First-principles data

Within hybrid DFT (HSE06), CsRb$_2$H$_2$(BH$_4$) (P3m1) is found to have a calculated band gap of 4.0 eV. NaEuSnF$_6$ (P3) was studied in r2SCAN+rVV10, where its calculated band gap equals 0.0 eV. ScCr$_3$Se$_4$S$_2$ (P$\bar{1}$) was studied in hybrid DFT (HSE06), where its calculated band gap equals 0.8 eV. Mo4ReC5 (P-6m2) was studied in DFT (r2SCAN), where its calculated band gap equals 0.0 eV. Na2S2 (Pnnm) was studied in DFT (r2SCAN), where its calculated band gap equals 1.8 eV. In experiments on NbPtGe (Pnma), the band gap is 0 eV (metallic, no gap). NbPtGe (Pnma) was studied in DFT (r2SCAN), where its calculated band gap equals 0.0 eV. LiMgGa (Cmcm) was studied in DFT (r2SCAN), where its calculated band gap equals 0.0 eV. P2Se2S (P1) was studied in hybrid DFT (HSE06), where its calculated band gap equals 2.1 eV. Within hybrid DFT (HSE06), Al$_2$GeS$_4$ (P$\bar{3}$m1) is found to have a calculated band gap of 1.9 eV. Within hybrid DFT (HSE06), La$_2$NCl$_3$ (Ibam) is found to have a calculated band gap of 4.5 eV. Within hybrid DFT (HSE06), silver tetrachloropalladate (P4/mmm) is found to have a calculated band gap of 2.0 eV. Cs$_3$SbSe$_3$ (P2$_1$3) was studied in r2SCAN+rVV10, where its calculated band gap equals 2.6 eV.